First-principles data

We ran HSE06@PBE on B3N2P in Imm2 and found that its computed direct gap Eg,dir is 1.661 eV.
When Na2PdC2 in P-3m1 (P = 2.5 GPa) is calculated with HSE06@PBE, the computed direct gap Eg,dir is 1.826 eV. When Na2PdC2 (P-3m1) at ambient pressure is measured, the smallest direct gap is 2.09 eV (powder, diffuse reflectance).
We ran LDA on Li6F5Br in P2/m (at 6 GPa) and found that its computed direct gap Eg,dir is 3.423 eV.
When ordered Mg0.5Zn0.5Se in Cm is calculated with HSE06@PBE, the computed direct gap Eg,dir is 2.826 eV.
When MgCdZnO3 in Cm ([001] axis strained uniaxially by +3%) is calculated with SCAN, the computed direct gap Eg,dir is 1.205 eV.
We ran HSE06@PBE on boron nitride in Fmm2 (ε_biax = -1.2% in the (010) plane) and found that its computed direct gap Eg,dir is 6.013 eV. As measured, BN (hexagonal (h-BN), P63/mmc) has a smallest direct gap of 6.4 eV (film, 300 K, photocurrent spectroscopy).
We ran GW (G0W0 from PBE) on ordered Sn0.2Si0.8C in P3m1 (ε_biax = +1.5% in the (11-20) plane) and found that its computed direct gap Eg,dir is 2.925 eV.
When ordered ZnS0.6Te0.4 in C2 is calculated with HSE06@PBE, the computed direct gap Eg,dir is 2.536 eV.